Computed values

MgAl2S2Se2 (I4_1md, #109), (001)-plane biaxial strain: +1.2%
functional: PBE
calculated band-gap energy: 1.80 eV

β-RuNb
functional: PBEsol
volume per atom: 15.4 A^3/atom
expt.: volume = 16.14 Å³/atom (diffraction)

TiIrCoNi (Pmmm, #47)
functional: TPSS
volume per atom: 12.5 A^3/atom

SnZnO2 (P4mm, #99)
functional: PBE+D3(BJ)
lowest zone-center optical phonon frequency (negative if imaginary): -201.1 1/cm

cubic tungsten trioxide, under uniaxial strain of -1.5% in the [001] direction
functional: PBEsol
remark: without LO-TO splitting
maximum zone-center phonon frequency (no LO-TO splitting): 645 1/cm

alpha-germanium telluride, ε = +1.5% along [11-20], all other strain components zero
functional: PBEsol
remark: without LO-TO splitting
maximum zone-center phonon frequency (no LO-TO splitting): 119 1/cm
expt.: unstrained GeTe (rhombohedral, R3m): highest zone-centre phonon = 122 cm⁻¹ (A1 mode, Raman)

HfVN2 (P4/mmm)
functional: PBEsol
electronic density of states near the Fermi level (within about 0.2 eV): 0.720 states/eV per atom
average electron speed at the Fermi level: 4.056 10⁵ m/s

Ba2ScNbO6 (Pmm2, #25)
functional: PBEsol
electron effective mass m*: 0.81 m_e

alpha-Si3N4 (P31c)
functional: BLYP
electron effective mass m*: 0.70 m_e
expt.: Si3N4 (amorphous): electron mass = 0.5 m_e (film, approximate value)

Au2AgIn3Sn6 (Cm, #8)
functional: MACE-MPA-0 (machine-learned potential)
E_form: -0.04 eV per atom

hexagonal close-packed lutetium, under uniaxial strain of -0.75% in the [0001] direction
functional: PBE
calculated band-gap energy: 0.00 eV
expt.: unstrained Lu (P63/mmc): band gap = 0 eV (a metal, no gap)

sodium bismuth sulfide (I4_1/amd, #141)
functional: LDA
E_form: -0.84 eV per atom

ordered Sn0.5Ge0.5 (P-6m2, #187)
functional: LDA
electronic density of states near the Fermi level (within about 0.2 eV): 0.057 states/eV per atom

In2GaAlSbAs3 (Pmm2, #25), ε = +2% along [010], all other strain components zero
functional: PW91
strain energy: 2.823 meV/atom
uniaxial stress (tension positive): 1.705 GPa

Heusler MnNi2Si
functional: optB86b-vdW
volume per atom: 11.3 A^3/atom

GaAl4P3As2 (Imm2, #44), (001)-plane biaxial strain: +3%
functional: PBE
longest P bond length in the first coordination shell: 2.433 angstrom
strain along the (001) plane normal: -2.892 %

Ga3InN4 (Cmmm)
functional: LDA
crystallographic density Dx: 7.941 g/cm3
mean nearest-neighbour distance: 2.114 angstrom
unit-cell parameter a: 6.087 angstrom
b: 8.593 angstrom
cell parameter along the c axis: 3.038 angstrom
avg. NN distance at the Ga site (6 neighbors): 2.127 angstrom

barium titanate (Amm2, #38)
functional: PBEsol
volume per atom: 12.7 A^3/atom
expt.: volume = 12.87 Å³/atom (diffraction)

BiScSTe2, 2D slab
functional: PBE
calculated band-gap energy: 1.37 eV

epsilon-zirconium dihydride
functional: LDA
second-order elastic constant C13: 121.7 GPa
second-order elastic constant C33: 159.4 GPa
second-order elastic constant C44: 36.80 GPa
VRH Poisson's ratio: 0.392
longitudinal sound velocity vl (polycrystalline): 5.736 km/s
polycrystalline transverse sound velocity: 2.422 km/s

BaAg2ZrTe4 (Cmm2), at 4 GPa
functional: PBE
longest Te bond length in the first coordination shell: 2.946 angstrom
dilatation ΔV/V: -14.07 %

iron(II) iodide, 2D slab, biaxial strain ε∥ = +1%
functional: PBEsol
remark: not the ground state
work function Φ: 4.88 eV

La2FeScO6 (P4/mmm, #123), at p = 10 GPa
functional: PBEsol
magnetic moment: 0.24 μ_B/atom

Hf3Ti2NbN6 (Amm2, #38), ε = +4.5% along [100], all other strain components zero
functional: r2SCAN
electronic density of states near the Fermi level (within about 0.4 eV): 0.387 states/eV per atom

C15 CaPt2 (Fd-3m, #227), at p = 1.5 GPa
functional: optB88-vdW
electronic density of states near the Fermi level (within about 0.2 eV): 0.676 states/eV per atom

Mg4SSeTe2 (Imm2, #44)
functional: PET-OMAD-S (machine-learned potential)
highest zone-center phonon frequency of the computed cell: 297.4 1/cm
energy relative to the ordered P4/mmm structure: -20.45 meV/atom

Ga2AlBN4 (Cm, #8)
functional: r2SCAN+rVV10
calculated band-gap energy: 3.34 eV

ZrTi2VSi4 (Pmm2, #25), at p = 4 GPa
functional: PBEsol
longest Zr bond length in the first coordination shell: 2.981 angstrom
dilatation ΔV/V: -2.857 %

Gd2Au6Tl3 (R-3c, #167)
functional: PBE+U
E_form: -0.29 eV per atom

cubic AlLaO3 (Pm-3m, #221)
functional: PBEsol
remark: doubtful
direction-averaged hole mass mh (harmonic mean): 0.883 m_e

HfZrS4 (P-3m1), +4.5% biaxial strain in the (0001) plane
functional: SevenNet-l3i5+D3(BJ) (machine-learned potential)
remark: without LO-TO splitting
maximum zone-center phonon frequency (no LO-TO splitting): 331 1/cm

MgScGaO4 (R3m), -1.5% biaxial strain in the (0001) plane
functional: mBJ
electron effective mass m*: 0.56 m_e